Calculated properties

| compound | symmetry | functional | remark | result | experiment |
|---|---|---|---|---|---|
| bunsenite (nickel oxide) | - | r2SCAN+U | in its own antiferromagnetic order | magnetic moment 0.0 Bohr magnetons per atom | - |
| Zr2Co | I4/mcm | HSEsol | - | lattice parameter a 6.281 angstrom; lattice parameter c 5.669 angstrom | a = 6.358, c = 5.5 Å (293 K, neutron powder diffraction) |
| chalcopyrite copper aluminum disulfide | - | DFT-PBE | - | enthalpy of formation -0.8 eV/atom | - |
| KEuGeS4 | P21 | AM05 | - | spin moment per Eu atom 6.36 μB | - |